DFT results

DFT-r2SCAN run on PtNiGeSi in Pmm2, at 5 GPa finished: volume = 13 Å³/atom
DFT-r2SCAN run on In2GaAs2P in Cm finished: volume = 26 Å³/atom
DFT-r2SCAN run on BeCdO2 in I-42d, -1% uniaxial strain along [100] finished: volume = 10 Å³/atom
PET-OMat-S (machine-learned potential) run on ScAgAu in I4mm finished: volume = 19 Å³/atom
r2SCAN-L run on B2 CoFe, +1.2% biaxial strain in the (110) plane finished: volume = 12 Å³/atom [experiment: unstrained CoFe (Pm-3m): volume 11.66 Å³/atom (diffraction)]
MACE-MPA-0 (machine-learned potential) run on stranskiite (CuZn2As2O8) finished: volume = 13 Å³/atom [experiment: volume 12.04 Å³/atom (diffraction)]
TM run on IrAg2Cu3 in P2/m finished: volume = 14 Å³/atom
DFT-PBEsol run on WRu2VC4 in Pmm2 finished: volume = 10 Å³/atom
DFT-HSE06 run on SrInGeH in P3m1 finished: volume = 22 Å³/atom
DFT-PBEsol run on Ba4BiSbO8 in Cmmm finished: volume = 17 Å³/atom
SCAN+rVV10 run on o-HfO2 in Pca21, +2% biaxial strain in the (100) plane finished: volume = 11 Å³/atom [experiment: unstrained HfO2 (P21/c): volume 11.53 Å³/atom (diffraction)]
SOGGA11 run on BaV2P2 in I4/mmm finished: volume = 21 Å³/atom
DFT-PBEsol run on NaGaO2 in I-42d finished: volume = 13 Å³/atom [experiment: NaGaO2 (Pna21): volume 13.12 Å³/atom (diffraction)]
DFT-r2SCAN run on WS2O in P6/mmm finished: volume = 23 Å³/atom
vdW-DF-C09 run on ZrS2 in R-3m, at 0.5 GPa finished: volume = 22 Å³/atom
N12 run on Cs2AgAuTe2 in P-6m2 finished: volume = 37 Å³/atom
DFT-PBEsol run on cubic perovskite SrFeO3 in Pm-3m finished: volume = 11 Å³/atom
WC run on ScAlGe in Cmcm finished: volume = 18 Å³/atom
DFT (LDA) run on CaCuGe in P-6m2 finished: volume = 18 Å³/atom [experiment: CaCuGe (Pna21): volume 19.46 Å³/atom (diffraction)]
PBE0+SOC run on BeCd2ZnTe4 in R3m, +3% biaxial strain in the (0001) plane finished: volume = 32 Å³/atom
rVV10 run on Hf2ZrSeTe5 in P3m1, at 4 GPa finished: volume = 28 Å³/atom
r2SCAN+rVV10 run on ScBiO4 in C2/c finished: volume = 12 Å³/atom
rigid-ion Morse (force field) run on Al2GeO5 in Cmcm (remark: doubtful: it relaxed to a cell whose proportions differ from the given one's by over 8%) finished: volume = 10 Å³/atom
r2SCAN+D3(BJ) run on Mg8SeSTe6 in Pm, +1% uniaxial strain along [010] finished: volume = 31 Å³/atom